formula, space group, system, theory, remark, result, measured
CoTiF₆ (cobalt titanium fluoride), "Fm3̄m, cubic", -, PBEsol, not the ground state, enthalpy of formation -2.75 eV atom⁻¹, -
TiO₂ (titanium oxide), "P3₂21, trigonal", fixed SnO₂ cell, PBEsol, -, min. optical phonon freq. at Γ (imag. as negative) 96.13 cm^-1; average high-frequency dielectric constant 3.982; polarization-averaged long-wavelength refractive index 1.996; signed birefringence (n_ε − n_ω) 0.140, "unstrained TiO2 (anatase, I41/amd): refractive index = 2.55 (visible); unstrained TiO2 (rutile, P42/mnm): electronic permittivity = 7.33 (low temperature), size of the birefringence = 0.287 (mean value)"
GeC, "P6₃/mmc, hexagonal", -, PBE, doubtful: it includes the strain energy of another functional's geometry, enthalpy of formation 0.81 eV atom⁻¹, -
SiGe, "Cm, monoclinic", "(001) biaxial strain, ε = -1.6%", GFN1-xTB (tight binding), -, mean atomic volume 22.6 Å^3/atom, -
Sn2Pb2S3Te, -, sheet, PET-MAD-S 1.6 (machine-learned potential), doubtful: it includes the strain energy of another functional's geometry, enthalpy of formation -0.48 eV atom⁻¹, -
AlB₅N₆, "P6̄2m, hexagonal", -, r2SCAN+D3(BJ), -, hole effective mass (harmonic mean over directions) 0.965 m0, -
Li₂NiMn₃O₈ (lithium nickel manganese oxide), "R3̄m, rhombohedral", "+1% biaxial strain in (0001), no Poisson relaxation", r²SCAN, not the ground state, highest spin magnetic moment among all atomic sites 2.595 Bohr magnetons, "unstrained LiNi0.5Mn1.5O4 (cation-ordered cubic spinel, P4332): ordered moment = 2.8 μB (for Mn, 5 K, neutron powder diffraction)"
Ba₂ZrSnO₆ (barium zirconium tin oxide), "P4/mmm, tetragonal", "uniaxially strained by +2% along [110], zero transverse strain", MACE-MPA-0 (machine-learned potential), -, strain-induced change in total energy 4.548 meV atom⁻¹; applied uniaxial stress (σ > 0 for tension) 4.661 GPa, -
Ge3Hf3N8, R-3m, -, SevenNet-l3i5 (machine-learned potential), without LO-TO splitting, highest Γ-point phonon frequency 714 cm^-1, -
LiCuS (lithium copper sulfide), "P4̄2m, tetragonal", -, r²SCAN, -, electron effective mass 0.19 m0, -
corundum V₂O₃, "R3̄c, rhombohedral", at 2 GPa, BLYP, doubtful, mean density of states in a window of roughly ±0.2 eV centred on E_F 0.259 states/eV per atom; spin polarization near the Fermi level 30.66 %, -
Hf₄ZrC₅ (hafnium zirconium carbide), "R3̄m, rhombohedral", -, PET-OMAD-S (machine-learned potential), -, bulk modulus B 224 GPa, -
MgZn₄S₅ (magnesium zinc sulfide), "R3m, rhombohedral", "(0001) biaxial strain, ε = +3%", PBEsol, -, lattice strain perpendicular to the (0001) planes -1.966 %, -
MgSiO3, Pbcn, -1.2% biaxial strain in the (001) plane, LDA, -, longest Si bond length in the first coordination shell 1.668 angstrom; lattice strain perpendicular to the (001) planes 0.780 %, -
Sc₂FeO₃S, "P6̄m2, hexagonal", (0001)-layered antiferromagnetic order, MS2, doubtful: it includes the strain energy of another functional's geometry, energy difference E − E(FM start) -1.03 meV per Fe atom, -
alpha-CsPbI₃, -, at 3 GPa, r²SCAN, -, computed minimum direct energy gap 1.278 eV, -